Pt-Hg compound PtHg₄ (space group Im3̄m, No. 229) | GGA-PBE | formation energy: -0.13 eV/atom; vs lab value: formation enthalpy -9.1 kcal/mol
hafnium nitride Hf₁₀N₁₃ (space group C2/m, No. 12) | r²SCAN | formation energy: -1.81 eV/atom
CsCl-type ScRh | r²SCAN | formation energy: -1.07 eV/atom; vs lab value: formation enthalpy -189 kJ/mol, or -0.979 eV/atom
lanthanum platinum boride LaPt₄B₄ (space group P4₂/n, No. 86) | r²SCAN | formation energy: -0.56 eV/atom
strontium magnesium sulfide SrMgS₂ (space group R3̄m, No. 166) | r²SCAN | formation energy: -1.99 eV/atom
Mg-Cu-Al compound MgCuAl₂ (space group Cmcm, No. 63) | r²SCAN | formation energy: -0.19 eV/atom; vs lab value: formation enthalpy -63.22 kJ/mol
magnesium platinum germanide Mg₂Pt₃Ge (space group R3̄m, No. 166) | r²SCAN | formation energy: -0.75 eV/atom
Ca-Pd-Cd compound CaPdCd (space group Pnma, No. 62) | r²SCAN | formation energy: -0.63 eV/atom
Y-Sc-Cu compound YScCu₂ (space group Fm3̄m, No. 225) | GGA-PBE | formation energy: -0.25 eV/atom
mercury chromium oxide Hg₂CrO₅ (space group P1̄, No. 2) | r²SCAN+U | formation energy: -1.08 eV/atom
Ca-Au-Sn compound CaAuSn (space group F4̄3m, No. 216) | r²SCAN | formation energy: -0.71 eV/atom
Mg3Pd2Au (space group Cmmm) | r²SCAN | formation energy: -0.68 eV/atom
cesium lithium indium oxide Cs₂Li₃InO₄ (space group Ccce, No. 68) | r²SCAN | formation energy: -1.74 eV/atom
praseodymium indium gallium oxide Pr₂InGaO₆ (space group R3̄, No. 148) | r²SCAN | formation energy: -2.79 eV/atom
GaCl2 (space group Pnna) | r²SCAN+rVV10 | formation energy: -1.23 eV/atom; vs lab value: formation enthalpy -168.2 kcal/mol for Ga2Cl4
bismuth arsenate (space group I4₁/amd, No. 141) | r²SCAN+D4 | formation energy: -1.46 eV/atom; vs lab value: BiAsO4 (phase not stated): formation enthalpy -795.21 kJ/mol (298.15 K)
La-Re-Al compound LaRe₄Al₈ (space group I4/mmm, No. 139) | GGA-PBE | formation energy: -0.33 eV/atom
Zr5Au2O (space group I4/mmm) | r²SCAN | formation energy: -1.05 eV/atom
rock-salt KBr (space group Fm-3m) | r²SCAN+rVV10 | formation energy: -1.98 eV/atom; vs lab value: formation enthalpy -94.12 kcal/mol (NaCl type, 298 K)
ThRh3B (space group Pm-3m) | r²SCAN | formation energy: -0.93 eV/atom
actinium platinum arsenide Ac₂PtAs (space group P4/mmm, No. 123) | r²SCAN | formation energy: -1.40 eV/atom
Si₂O₃S (space group Ima2, No. 46) | r²SCAN+rVV10 | formation energy: -2.43 eV/atom
Ta-Co-Ni compound TaCo₂Ni (space group P4/mmm, No. 123) | r²SCAN | formation energy: -0.17 eV/atom
La-Y-Ir-Sn compound La₂YIr₃Sn₃ (space group Amm2, No. 38) | GGA-PBE | formation energy: -0.80 eV/atom